DFT results

Task: estimate the HSE06 hybrid DFT result for Ag2 Cu1 Ta1 Te4 (P-42m, #111).
Answer: calculated E$_g$^dir 2.302 eV and hole effective mass (harmonic mean over directions) 0.629 mₑ

Task: estimate the ωB97X result for Co1 Cs2 F1 S2 (P-3m1, #164) (uniaxial strain ∥ [0001]: +2.25%).
Answer: calculated E$_g$^dir 6.954 eV, elastic strain energy 2.848 meV atom⁻¹ and uniaxial stress (+ tensile, − compressive) 2.281 GPa

Q: What does DD-r2SCANH give for pyrite-type SnN$_2$?
A: The calculated E$_g$^dir is 2.682 eV.

Q: What does r2SCAN meta-GGA give for Cu1 Fr5 O2 Se1 (P4/mmm, #123)?
A: The calculated E$_g$^dir is 0.574 eV.

Q: What does TASK give for Ga1 N3 Sc1 Y1 (P3m1, #156) (ε = +1.5% along [1-100], all other strain components zero)?
A: The calculated E$_g$^dir is 2.705 eV.

Q: What does DFT (PBEsol) give for B1 Bi1 S4 Sr1 (C2/m, #12) (+2.4% biaxial strain in (100), no Poisson relaxation)?
A: The calculated E$_g$^dir is 1.685 eV.

Task: estimate the ωB97X result for Al2 Mg2 Se1 Te4 (P-3m1, #164) (uniaxial strain ∥ [1-100]: -0.5%).
Answer: calculated E$_g$^dir 6.113 eV

Q: What does optB88-vdW give for α-SnS (Pnma) (at 1 GPa)?
A: The calculated E$_g$^dir is 0.900 eV.
When SnS (orthorhombic puckered-layer (Pmcn), Pnma) at ambient pressure is measured, the smallest direct gap is 1.28 eV (300 K, polarized reflection/transmission).

Task: estimate the HSE06 hybrid DFT result for Au1 Cu1 Li1 P1 Se4 (I-4, #82).
Answer: calculated E$_g$^dir 1.474 eV

Task: estimate the SCAN result for Rb2AsOF5 (I4mm) (-1% biaxial strain in the (110) plane).
Answer: calculated E$_g$^dir 4.048 eV

Task: estimate the HSE06 hybrid DFT result for KNaSrSn (F-43m) (on the lattice of KNaCaSn).
Answer: calculated E$_g$^dir 1.549 eV

Q: What does r2SCAN meta-GGA give for β-Si$_3$N$_4$ (under 3 GPa pressure)?
A: The calculated E$_g$^dir is 5.249 eV.
In the lab, Si3N4 (cubic spinel, Fd-3m) at ambient pressure shows a band gap of 4.8 eV (powder, soft X-ray absorption and emission spectroscopy).

Q: What does HSE06 hybrid DFT give for Bi1 O3 Sc1 (Cc, #9)?
A: The calculated E$_g$^dir is 3.925 eV.

Q: What does WC give for 6H-SiC (ε$_{biax}$ = +1% in the (10-10) plane)?
A: The calculated E$_g$^dir is 3.026 eV.
In the lab, unstrained SiC (3C, F-43m) shows a smallest direct gap of 6.0 eV (298 K).

Task: estimate the r2SCAN+rVV10+SOC result for Hg5 Pb3 S6 Se2 (P3m1, #156) (remark: doubtful: the gap is so narrow that the bands may be crossed or inverted).
Answer: calculated E$_g$^dir 0.058 eV

Task: estimate the r2SCAN meta-GGA result for Ca1 Se2 (I4/mcm, #140).
Answer: calculated E$_g$^dir 1.974 eV

Task: estimate the evGW@r2SCAN result for GaAlS2Se (Cm) (-1.2% uniaxial strain along [010]).
Answer: calculated E$_g$^dir 3.807 eV

Task: estimate the HSE06 hybrid DFT result for Ce2 N2 Se1 (P-3m1, #164) (ε$_{biax}$ = -1% in the (0001) plane).
Answer: calculated E$_g$^dir 1.964 eV, elastic strain energy 2.571 meV atom⁻¹ and average in-plane stress (σ$_{xx}$ + σ$_{yy}$)/2 (tensile > 0) -2.313 GPa

Task: estimate the HSE06 hybrid DFT result for Al2 In3 P5 (I-4m2, #119).
Answer: calculated E$_g$^dir 2.027 eV
In experiments on Al2 In3 P5 (alloy, P63mc), the band gap is 2.23 eV (nanostructure, 300 K, photoluminescence).

Task: estimate the HSE06 hybrid DFT result for Cl1 H1 K2 O1 (P2$_1$/m, #11) (uniaxial strain ∥ [001]: -1%).
Answer: calculated E$_g$^dir 5.533 eV

Q: What does DFT (PBEsol) give for Al1 Cu1 Se4 Sn1 (I-4, #82) (ε$_{biax}$ = +2% in the (001) plane)?
A: The calculated E$_g$^dir is 0.497 eV.

Task: estimate the RS-DDH result for Al1 As1 In2 P2 (I-4m2, #119).
Answer: calculated E$_g$^dir 1.446 eV

Task: estimate the GLLB-SC result for AgCuGa2O4 (P-6m2) (-3.6% biaxial strain in the (0001) plane).
Answer: calculated E$_g$^dir 2.285 eV

Task: estimate the HSE06 hybrid DFT result for Ga1 In1 N4 Sc2 (P2/m, #10) (ε$_{biax}$ = +2.4% in the (001) plane).
Answer: calculated E$_g$^dir 3.024 eV